Calculated properties

Formula & Space group & System & observed & Theory & Remark & Highest zone-center phonon [cm⁻¹] \\
\hline
triclinic Si₂Sb₂TeSe₅ & P1 & pressure: 2 GPa & - & r²SCAN+D3(BJ) & without LO-TO splitting & 542 \\
V2W & I4/mmm & - & - & DFT-PBEsol & without LO-TO splitting & 282 \\
hexagonal AlAuHf & P6₃/mmc & - & - & SevenNet-l3i5 (machine-learned potential) & without LO-TO splitting & 298 \\
cubic AuSr₃N & Pm3̄m & - & - & optB88-vdW & without LO-TO splitting & 245 \\
monoclinic AuAg₂Pd₆Mg₃ & C2/m & (001)-plane biaxial strain: +0.8% & - & DFT-PBEsol & without LO-TO splitting & 254 \\
trigonal magnesium carbonate & P321 & - & MgCO3 (R-3c): highest zone-centre phonon = 1446 cm⁻¹ (single crystal, Raman) & DFT-r2SCAN & without LO-TO splitting & 1468 \\
IrO2 & P42/mnm & +1.12% shear strain between [100] and [001] & unstrained IrO2 (rutile, P42/mnm): highest zone-centre phonon = 752 cm⁻¹ (Raman scattering) & DFT-HSE06 & without LO-TO splitting & 770 \\
CB4Cl6O & R3m & - & - & r²SCAN+D3(BJ) & without LO-TO splitting & 2195 \\
orthorhombic Si₃Se₄ & Pbam & - & - & DFT-PBEsol & doubtful: it relaxed to a cell whose proportions differ from the given one's by over 8%; without LO-TO splitting & 382 \\
monoclinic PdBaS₂O₆ & C2/c & - & - & DFT-PBEsol & without LO-TO splitting & 996 \\
ZrAl2Ga & I4/mmm & - & - & DFT-HSE06 & without LO-TO splitting & 297 \\
rhombohedral Bi₂ZrCa & R3̄m & under uniaxial strain of -2.4% in the [11̄00] direction & - & DFT-r2SCAN & without LO-TO splitting & 182 \\
Ru5Pb3 & Cmmm & - & - & DFT-r2SCAN & without LO-TO splitting & 191 \\
tetragonal zinc tin diphosphide & P4̄m2 & (001)-plane biaxial strain: +1.6% & - & DFT-PBEsol & without LO-TO splitting & 322 \\
orthorhombic RuVO₄ & Cmmm & keeping the TaRuO₄ lattice & - & CHGNet 0.3.0 (machine-learned potential) & without LO-TO splitting & 462 \\
SnGe5 & Imm2 & +4.5% biaxial strain in the (010) plane, other dimensions held & - & DFT-r2SCAN & without LO-TO splitting & 256 \\
trigonal SnCo₂Ge₂ & P3̄m1 & - & - & DFT-HSE06 & without LO-TO splitting & 335 \\
TiAgAl & Immm & - & - & DFT-PBEsol & without LO-TO splitting & 348 \\
Si7Ge9 & P3m1 & +2.4% uniaxial strain along [0001] & - & DFT-r2SCAN & without LO-TO splitting & 480 \\
monoclinic AlIn₂ScO₆ & C2/m & - & - & DFT-PBEsol & without LO-TO splitting & 692 \\
trigonal Sn₂ZrS₄Se₂ & P3m1 & under uniaxial strain of +1.5% in the [112̄0] direction & - & rVV10 & without LO-TO splitting & 317 \\
GeBi2Te4 & R-3m & - & highest zone-centre phonon = 159.8 cm⁻¹ (single crystal, 4 K, Raman scattering) & GFN1-xTB (tight binding) & without LO-TO splitting & 181 \\
tetragonal Cs₂SiCl₄Br₂ & I4/mmm & - & - & DFT (LDA) & without LO-TO splitting & 427 \\
orthorhombic PbAu₃Ba₂ & Pmm2 & keeping the Ba₂Au₃Ge lattice & - & DFT-HSE06 & without LO-TO splitting & 157 \\
orthorhombic Zn₃CdS₄ & Amm2 & (001)-plane biaxial strain: +0.8% & - & DFT-r2SCAN & without LO-TO splitting & 331 \\
tetragonal Al₄NP₂Sb & P4̄m2 & (110)-plane biaxial strain: -1.6% & - & DFT-r2SCAN & without LO-TO splitting & 503 \\
BaSr2O3 & P-3m1 & - & - & PET-OMat-S (machine-learned potential) & without LO-TO splitting & 403 \\
w-boron nitride & P6₃mc & +0.75% [112̄0]/[11̄00] shear strain & unstrained BN (hexagonal, P63/mmc): highest zone-centre phonon = 1370 cm⁻¹ (Lorentz oscillator parameters from literature infrared data) & DFT-HSE06 & without LO-TO splitting & 1156 \\
trigonal Bi₆Ga₅In & P3m1 & (0001)-plane biaxial strain: -3% & - & DFT-PBEsol & without LO-TO splitting & 187 \\
tetragonal PdPt₃ & I4/mmm & (001)-plane biaxial strain: +1.5% & - & EAM (force field) & without LO-TO splitting & 181 \\
SrMgAu2Si2 & P-3m1 & on the lattice of SrMgCu2Si2 & - & HSEsol & without LO-TO splitting & 357 \\
orthorhombic CdCu₂SiSe₄ & Pmn2₁ & +4.5% [100]/[001] shear strain & - & DFT-HSE06 & without LO-TO splitting & 429 \\